DFT results

Cu3Ag3Sn3GeSi6P12 (R3m); DFT-HSE06; volume: 18.9 Å^3/atom
Ge7Si (P-43m, cubic); DFT-r2SCAN; volume: 22.4 Å^3/atom
SrPtH3 (C2/c, monoclinic); r2SCAN+rVV10; volume: 12.8 Å^3/atom
Co2Mn10S7 (P-4m2, tetragonal); DFT-r2SCAN; volume: 18.6 Å^3/atom
GaAl3O6 (Ia-3, cubic); DFT-HSE06; volume: 9.0 Å^3/atom
Al4SnTe4 (Pa-3, cubic); HSEsol; volume: 29.2 Å^3/atom
Ni3Ga2Al (P-3m1, trigonal); DFT-r2SCAN; volume: 11.8 Å^3/atom
Ca4LaBiTe4 (I4/m, tetragonal); DFT-r2SCAN; volume: 33.6 Å^3/atom
Tb4YN3 (R-3m); DFT-r2SCAN; volume: 19.7 Å^3/atom
BeAlAsTe (P3m1, trigonal); DFT-r2SCAN; volume: 22.9 Å^3/atom
LaB2N3 (P2_1, monoclinic); DFT-r2SCAN; volume: 12.3 Å^3/atom
CsTiMoO4(AsO4) (P3, trigonal); DFT-r2SCAN; volume: 17.8 Å^3/atom
NaCuO2 (P21/c); r2SCAN+U; volume: 11.0 Å^3/atom [expt.: NaCuO2 (C2/m): volume 11.45 Å³/atom (diffraction)]
Cs2SnBr2F2 (Pnma, orthorhombic); DFT-r2SCAN; volume: 33.2 Å^3/atom
MgCdZn2Se4 (I-42m); r2SCAN+rVV10; volume: 24.7 Å^3/atom
Ta3Ge2 (P4/mbm, tetragonal); DFT-r2SCAN; volume: 16.5 Å^3/atom
Mg2HfN2 (P63mc); r2SCAN+rVV10; volume: 13.4 Å^3/atom
HgCdZn (P3m1, trigonal); r2SCAN+rVV10; volume: 19.8 Å^3/atom
Sc4SbI5 (C2/m, monoclinic); DFT-PBEsol; volume: 29.7 Å^3/atom
Zr6Al2N (Fm-3m); DFT-r2SCAN; volume: 19.4 Å^3/atom
LuInN2 (R-3m); r2SCAN+rVV10; volume: 12.9 Å^3/atom
Ti7GeO16 (Pmmm, orthorhombic); DFT-HSE06; volume: 10.2 Å^3/atom
Ti4GeSi3 (P2_1/m, monoclinic); DFT-r2SCAN; volume: 15.0 Å^3/atom
Sc5HfN5 (C2/m, monoclinic); DFT-r2SCAN; volume: 12.5 Å^3/atom
CsCu3S2 (P-3m1, trigonal); DFT-r2SCAN; volume: 27.3 Å^3/atom
NiWN2 (P6_3/mmc, hexagonal); DFT-r2SCAN; volume: 9.5 Å^3/atom
Si2As2O7 (P3, trigonal); DFT-r2SCAN; volume: 15.9 Å^3/atom
WMoTe4 (P-6m2, hexagonal); HSE06+D3; volume: 23.7 Å^3/atom
Na3BiSe3 (Pnma, orthorhombic); r2SCAN+rVV10; volume: 26.4 Å^3/atom
La2Bi2Th5O10 (I4/mmm, tetragonal); DFT-HSE06; volume: 18.3 Å^3/atom
As4S3 (R3m); r2SCAN+rVV10; volume: 25.9 Å^3/atom [expt.: As4S3 (Pnma): volume 26.08 Å³/atom (diffraction)]
LuHfHO3 (R3m, rhombohedral); DFT-r2SCAN; volume: 11.1 Å^3/atom